With r2SCAN meta-GGA, we obtain for MgFeO2 (space group C2/m) (remark: not the ground state) a volume per atom of 9.5 Å³ per atom.
Calculations on HfTiV2Si4 (space group Pm) (+4.5% shear strain between [100] and [010]) with DFT (PBE) yield a mean density of states in a window of roughly ±0.2 eV centred on EF of 0.641 states/eV per atom.
Calculations on 4H-gold (-0.75% uniaxial strain along [0001]) with PW91 yield an average Fermi velocity of 13.04 10⁵ m/s.
With DFT (PBE), we obtain for HfTi2N3 (space group I4/mmm) a formation enthalpy of -1.73 eV/atom.
Calculations on Ga5AlN6 (space group Cm) with PET-OMAD-S (machine-learned potential) yield a volume per atom of 11.2 Å³ per atom.
With rigid-ion Morse (force field), we obtain for GeTi2O6 (space group C222) a modulus of rigidity (Hill average) of 18.61 GPa, an E_VRH of 52.49 GPa, a Voigt-Reuss-Hill Poisson ratio ν_VRH of 0.410, a longitudinal acoustic velocity (polycrystalline average) of 6.814 km s⁻¹, a S-wave velocity of the polycrystalline material of 2.655 km s⁻¹ and a Debye temperature from elastic wave velocities of 338.9 K.
Calculations on AlVRe2 (space group F-43m) (+3% uniaxial strain along [001], other dimensions held) with DFT (PBE) (remark: doubtful: it includes the strain energy of another functional's geometry) yield an E(ε) − E(0) of -7.970 meV/atom.
Calculations on rock salt titanium carbide with r2SCAN meta-GGA yield a bulk modulus B of 262 GPa. In experiments on it, the bulk modulus is 242 GPa (rock-salt).
Calculations on Ga3BSb4 (space group P3m1) with DFT (PBEsol) yield a volume per atom of 25.6 Å³ per atom.
Calculations on TiPt3SSe7 (space group Pm) (at 3 GPa) with DFT-LDA (remark: doubtful) yield a mean density of states in a window of roughly ±0.4 eV centred on EF of 0.269 states/eV per atom.
With PET-OMat-S+D3(BJ) (machine-learned potential), we obtain for InTe (space group P63/mmc) a lowest zone-centre optic mode frequency (negative when imaginary) of 16.99 1/cm.
With DFT (PBE), we obtain for ordered In0.5Ga0.5Sb (space group P3m1) a modulus of rigidity (Hill average) of 22.17 GPa, an E_VRH of 56.03 GPa, an elastic stiffness constant C11 of 70.28 GPa, an elastic stiffness constant C12 of 26.98 GPa, an elastic stiffness constant C13 of 18.53 GPa and an elastic stiffness constant C33 of 87.03 GPa.
With DFT (PBE), we obtain for GaAlNSb (space group Pmc21) a volume per atom of 18.8 Å³ per atom.
Calculations on α-quartz SiO2 (space group P3221) (-4.5% biaxial strain in the (0001) plane) with DFT (PBE) yield a computed lowest direct band-gap energy E_dir of 6.013 eV. When unstrained SiO2 (P42/mnm) is measured, the optical gap is 8.75 eV (single crystal, 290 K, optical absorption threshold).
Calculations on RuNiAl4 (space group R-3m) with DFT (PBE) yield a mean density of states in a window of roughly ±0.2 eV centred on EF of 0.548 states/eV per atom.
With DFT (PBEsol), we obtain for Cu2In2S3Se (space group C2) (+1% uniaxial strain along [010]) a volume per atom of 21.6 Å³ per atom.
Calculations on an atomically thin sheet of Mo2Nb2Se3Te5 with PBE+D3(BJ) yield a mean distance to the closest neighbouring atom of 2.680 Å, a z_max − z_min of the atomic positions of 10.57 Å, a unit-cell parameter a of 3.359 Å, a b-axis lattice constant of 6.321 Å and an average Nb-site bond length (8 nearest neighbors) of 2.790 Å.
With DFT (PBEsol), we obtain for kalsilite KAlSiO4 (space group P31c) (-3% biaxial strain in the (0001) plane, other dimensions held) an effective mass of electrons of 0.48 m_e.
Calculations on Cs2LiOs2O6 (space group R-3) with SevenNet-l3i5 (machine-learned potential) (remark: doubtful: it relaxed to a cell whose proportions differ from the given one's by over 8%) yield a volume per atom of 26.8 Å³ per atom.
With PBE+D3(BJ), we obtain for ordered W0.5Mo0.5Se2 (space group C2/m) (-1.5% uniaxial strain along [010]) a volume per atom of 19.6 Å³ per atom.
Calculations on Mn2Co3Ni3 (space group Pmm2) (+4.5% shear strain between [100] and [001]) with MEAM (force field) yield an E(ε) − E(0) of 6.268 meV/atom and a τ of 3.972 GPa.
With DFT (PBEsol), we obtain for YCd3 (space group Fm-3m) (at 4 GPa) a computed energy gap of 0.00 eV.
Calculations on lithium sulfide (space group Fm-3m) (at 4 GPa) with PBE+D3(BJ) yield a computed lowest direct band-gap energy E_dir of 4.666 eV.
Calculations on InGa3P3Sb (space group Pmm2) (-1.2% uniaxial strain along [100]) with DFT (PBE) yield an E(ε) − E(0) of 1.181 meV/atom and an axial stress under uniaxial loading (tensile positive) of -1.199 GPa.